Computed values

According to PBE, RuFeP in Amm2 (in the FeCoP lattice) has a computed band gap of 0.0 eV. According to PET-OMat-S (machine-learned potential), α-aluminum arsenate (+1.6% uniaxial deformation along [0001]) has a volume of 15 A^3/atom. In the lab, unstrained AlAsO4 (P3121) shows a volume of 13.68 Å³/atom (diffraction). At the PBEsol+SOC level, hexagonal hafnium diboride shows an average DOS within approximately ±0.2 eV of the Fermi level of 0.099 states/eV per atom. At the PBE level, AlInCo4Fe2 in R-3m shows an E_f of -0.1 eV per atom. At the PBEsol level, WHf3O8 in C222 shows a volume of 13 A^3/atom. According to r²SCAN, InAlPAs in Pm has a shortest bond length from P to its first coordination sphere of 2.375 Å and a d_max from P to its first coordination shell of 2.575 Å. At the rev-vdW-DF2 level, pseudocubic cadmium indium selenide (+0.5% isotropic strain within the (001) plane) shows a computed band gap of 0.8 eV. Measurements on unstrained CdIn2Se4 (P-42m) find a band gap of 1.55 eV (photocurrent spectral response in a photoelectrochemical cell). According to GLLB-SC, aluminum selenide in R3 (+0.75% isotropic strain within the (0001) plane) (remark: doubtful) has a harmonic mean of the directional hole effective masses of 1.438 m₀. According to PBEsol, an atomically thin sheet of Ge2Sb2S5 has an average in-plane Young's modulus of the sheet of 140.6 N/m. At the SevenNet-0 (machine-learned potential) level, PdNi3Ge4 in Pm shows a lowest zone-center optical phonon frequency (negative if imaginary) of 64.27 cm^-1. According to PET-OMat-S+D3(BJ) (machine-learned potential), Ge3Si3N8 in C2 (-1.2% uniaxial deformation along [001]) has a ΔE vs. the undeformed cell of 1.025 meV per atom and a stress along the uniaxial loading direction (positive for tension) of -2.539 GPa. At the PET-OMat-S (machine-learned potential) level, Sn2CGe in P-4m2 (6 GPa) shows a volume of 21 A^3/atom. According to HSEsol, cubic double perovskite Pb2ScSbO6 has a computed direct gap E_g,dir of 4.064 eV. At the PET-OMat-S (machine-learned potential) level, Cu6Cl5I in Cmmm (remark: without LO-TO splitting) shows a maximum zone-center phonon frequency (no LO-TO splitting) of 225 cm^-1. According to TPSS, Ti2W3Si4 in C2/m has an average DOS within approximately ±0.2 eV of the Fermi level of 0.538 states/eV per atom. According to r²SCAN, Pt3Ni6TaTi2 in Pmm2 has a volume of 13 A^3/atom. At the PBE level, AlGaYN3 in P1 (remark: doubtful: it includes the strain energy of another functional's geometry) shows a ΔE vs. Cc order of 1.732 meV per atom. At the r²SCAN level, Ta3Ge in Pm-3m shows an E_f of -0.1 eV per atom. At the r²SCAN+SOC level, Sn5Li13 in P-3m1 (remark: doubtful: it includes the strain energy of another functional's geometry) shows an E_f of -0.4 eV per atom. According to rev-vdW-DF2, Ge2SSe in Amm2 has a lowest zone-center optical phonon frequency (negative if imaginary) of -123.2 cm^-1. At the r²SCAN level, Ge5SSeTe3 in Cm (+3% uniaxial deformation along [010]) shows a ΔE vs. the undeformed cell of 4.666 meV per atom and a stress along the uniaxial loading direction (positive for tension) of 1.960 GPa. At the PBEsol level, Pt2ZnAg in P4/mmm (-2% biaxial strain in the (001) plane) shows a lowest zone-center optical phonon frequency (negative if imaginary) of 101.2 cm^-1. According to PET-OMat-S (machine-learned potential), AuIrLi in Imma has a bulk elastic modulus of 110 GPa. According to PBE, ZrNbCSi in R3m (on the lattice of TiNbCSi) has an average nearest-neighbor distance of 2.296 Å and an average Zr-site bond length (3 nearest neighbors) of 2.221 Å. At the PBE level, Sn2InCuP4 in I-4 (+1.2% uniaxial deformation along [001]) shows a computed band gap of 0.0 eV. According to r²SCAN, cupric oxide in P42/mmc has a lowest zone-center optical phonon frequency (negative if imaginary) of 177.5 cm^-1. At the PBE level, murdochite-type MnMg6O8 shows a volume of 10 A^3/atom. At the PBE level, PbCs2GeI6 in P4/mmm (3 GPa) shows a harmonic mean of the directional hole effective masses of 0.051 m₀. At the PW91 level, Sc3InN4 in Cmmm (remark: doubtful: it includes the strain energy of another functional's geometry) shows a total energy minus that of the C2/m configuration in which 42% of pairs are unlike of 3.663 meV per atom. According to vdW-DF2, an atomically thin sheet of cadmium iodide (biaxial strain ε_∥ = +4%) has a ΔE vs. the undeformed cell of 16.30 meV per atom and an average in-plane stress (tensile positive) of 1.041 N/m. At the rSCAN level, AlGaCr4C2 in P-6m2 (+1% (0001) biaxial strain, out-of-plane dimension fixed) shows an average DOS within approximately ±0.2 eV of the Fermi level of 0.790 states/eV per atom. At the RPBE level, L12 Fe3Ni in Pm-3m shows an average DOS within approximately ±0.2 eV of the Fermi level of 1.174 states/eV per atom, a spin polarization around the Fermi energy of -63.62 % and a maximum spin magnetic moment on a single atom of 2.607 Bohr magnetons.